First-principles data

| Crystal | Space group | Case | Functional | Computed band gap [eV] | experiment |
|---|---|---|---|---|---|
| SnMgO2 | P4mm | - | HSE06@PBE | 2.32 | - |
| orthorhombic GeSiO$_4$ | Cmmm | uniaxially strained by -1.2% along [100] | DFT (PBE) | 2.75 | - |
| hexagonal ScTaN$_2$ | P6$_3$/mmc | strained +1.5% in shear between [0001] and [1$\bar{1}$00] | DFT (PBEsol) | 0.00 | - |
| tetragonal Pb$_3$SnTe$_4$ | P4/mmm | (001) in-plane biaxial strain of -2.4% | r2SCAN meta-GGA | 0.43 | - |
| monoclinic Zr$_3$GeO$_8$ | C2/m | in the unit cell of Sn$_3$GeO$_8$ | HSE06@PBE | 4.06 | - |
| tetragonal La$_2$Pd$_3$IrSi$_4$ | P4mm | in the unit cell of La$_2$Pd$_3$IrGe$_4$ | AM05 | 0.00 | - |
| 8H-ZnS | P63mc | -1% biaxial strain in the (0001) plane | HSE06@PBE | 3.21 | unstrained ZnS (8H, P63mc): band gap 3.83 eV |
| monoclinic Ta$_2$CN | C2/m | - | TPSS | 0.00 | - |
| thiospinel nickel cobalt sulphide | - | uniaxially strained by -0.8% along [110] | DFT (PBE) | 0.00 | unstrained NiCo2S4 (spinel, Fd-3m): band gap 0 eV (metallic, no gap) |
| NbW2MoS5Te3 | Pm | -3% biaxial strain in the (001) plane, other dimensions held | rev-vdW-DF2 | 0.00 | - |
| monoclinic SnCSi$_2$O$_8$ | Pm | - | DFT (PBEsol) | 0.00 | - |
| tetragonal MgAl$_2$S$_2$Se$_2$ | I4$_1$md | (001) in-plane biaxial strain of +3.6% | PBE0 | 2.96 | - |
| rhombohedral RbNaO$_8$I$_2$ | R3m | - | PBE0@PBE | 5.21 | - |
| monoclinic KFeTe$_2$ | C2/c | - | HSE06 hybrid DFT | 1.25 | - |
| monoclinic WMo$_3$S$_6$Se$_2$ | Pm | +1% [010] uniaxial strain, lateral dimensions fixed | GW (G0W0@PBE) | 1.25 | - |
| orthorhombic Ti$_2$GeSi$_3$ | C222 | +1.5% [001] uniaxial strain, lateral dimensions fixed | r2SCAN meta-GGA | 0.00 | - |
| WSe3 | Imma | - | DFT (PBE) | 0.00 | - |
| orthorhombic Sn$_2$Si | Imma | - | DFT (PBE) | 0.00 | - |
| orthorhombic CaMgSi (calcium magnesium silicide) | Pnma | (001)-plane biaxial strain: -2.25%, cell clamped out of plane | DFT (PBEsol) | 0.00 | unstrained CaMgSi (Pnma): band gap 0.26 eV (photoemission) |
| hexagonal Lu$_5$Sn$_3$ | P6$_3$/mcm | - | DFT (PBEsol) | 0.00 | - |
| delafossite CuInO2 | R-3m | - | PBEsol+D3(BJ) | 0.47 | - |
| trigonal ScCu$_2$GaO$_4$ | P312 | (0001) in-plane biaxial strain of +1.5% | DFT (PBEsol) | 1.56 | - |
| trigonal GaVCGe | P3m1 | at 1.5 GPa | DFT (PBE) | 0.00 | - |
| zincblende SiGe | - | (001)-plane biaxial strain: -2.25%, cell clamped out of plane | DFT (PBEsol) | 0.27 | Si0.5Ge0.5 (alloy, amorphous): optical gap 1.45 eV (film, hydrogenated a-Si,Ge:H, about 50 at.% Ge, glow discharge, Tauc plot) |